Simulation summary

ordered Sn₀.₅Ge₀.₅O₂ (I4̄m2), uniaxial [001] strain of -1.2%; PBE; mean transverse normal strain 0.408 %
NiAs2O6 (P-31m); WC; net magnetization 0.22 μB/atom
Cr₂OSCl₂ (Pmm2); SCAN; net magnetization 1.00 μB/atom
ZnAl₂GeN₄ (Pm), constrained to the ZnAl₂SnN₄ lattice; PBE; harmonic average of the effective mass of holes over crystal directions 0.610 m_e
MgScYO₄ (Aem2), 6 GPa; PBE0; calculated smallest valence-to-conduction band gap at the same k-point 6.082 eV
VZrS₂Se₂ (P3m1); r2SCAN (remark: doubtful: it includes the strain energy of another functional's geometry); ΔE_f -1.23 eV/atom
rutile hafnia; r2SCAN (remark: doubtful: two programs disagree under PBEsol); mean atomic volume 12.4 Å³ per atom [measured: HfO2 (P21/c): volume = 11.53 Å³/atom (diffraction)]
GaAlO₃ (R3c), biaxially strained by -1.2% in the (0001) plane; PBEsol; strain energy per atom 4.583 meV atom⁻¹; average in-plane stress (tensile positive) -6.455 GPa